B5N4As in I-4m2 by HSE => a-axis lattice constant 2.713 angstrom, cell parameter along the c axis 19.32 angstrom, crystallographic density Dx 4.320 g/cm^3, avg. NN distance rNN 1.639 angstrom, mean bond length at the As site for 4-fold coordination 1.929 angstrom
RbGd2CuS4 in Cmcm, substitutional phosphorus on the sulfur site (next to 2 Cu), 1 out of 16 by GGA-PBEsol => a-axis lattice constant 3.957 angstrom, lattice parameter b 13.70 angstrom, cell parameter along the c axis 13.65 angstrom, average nearest-neighbor distance at the 2-coordinate dopant site 2.270 angstrom, volume change per atom 0.455 %
Sc2Zn3O6 in R3m, Ga substituting for Zn (site 1 of 3), 1 in 9 by r²SCAN => a-axis lattice constant 3.326 angstrom, cell parameter along the c axis 41.94 angstrom, average nearest-neighbor distance at the 4-coordinate dopant site 1.879 angstrom, volume change per atom 0.267 %
ordered Mg0.5Cd0.5Se0.75Te0.25 in C2, substitutional gallium on the cadmium site, 1 out of 8 by r²SCAN => a-axis lattice constant 13.72 angstrom, lattice parameter b 6.151 angstrom, cell parameter along the c axis 6.153 angstrom, average nearest-neighbor distance at the 4-coordinate dopant site 2.658 angstrom, volume change per atom -0.119 %
ThRh4B4 in P42/nmc, substitutional barium on the thorium site, 1 out of 4 by GGA-PBEsol => a-axis lattice constant 5.349 angstrom, cell parameter along the c axis 7.498 angstrom, average nearest-neighbor distance at the 24-coordinate dopant site 3.128 angstrom, volume change per atom 0.707 %
CaAuP in P63/mmc by r²SCAN => a-axis lattice constant 4.264 angstrom, cell parameter along the c axis 7.945 angstrom [measured: a = 4.245, c = 7.87 Å (diffraction)]
Ru2Ni3PtAl6 in P4/mmm, substitutional germanium on the aluminum site (site 1 of 3), dopant: Ge, 8.33% by r²SCAN => a-axis lattice constant 2.996 angstrom, cell parameter along the c axis 17.14 angstrom, average nearest-neighbor distance at the 14-coordinate dopant site 2.751 angstrom, volume change per atom 0.491 %
BaMgPt2Zn in I-4m2, substitutional gold on the platinum site, 1 out of 10 by r²SCAN => a-axis lattice constant 4.324 angstrom, cell parameter along the c axis 11.69 angstrom, average nearest-neighbor distance at the 5-coordinate dopant site 2.749 angstrom, volume change per atom 0.999 %
ordered CsSrAs0.5Sb0.5 in P4mm by r²SCAN => a-axis lattice constant 5.592 angstrom, cell parameter along the c axis 8.623 angstrom
AsP in P21/m, substitutional magnesium on the arsenic site, 1 out of 16 by r2SCAN+D3(BJ) => a-axis lattice constant 4.283 angstrom, lattice parameter b 3.417 angstrom, cell parameter along the c axis 6.001 angstrom, average nearest-neighbor distance at the 3-coordinate dopant site 2.633 angstrom, volume change per atom -5.205 %
Cr8Ru in I4/mmm by r²SCAN => a-axis lattice constant 8.570 angstrom, cell parameter along the c axis 2.852 angstrom
CrCo7 in Fm-3m by GGA-PBEsol (remark: doubtful) => a-axis lattice constant 6.927 angstrom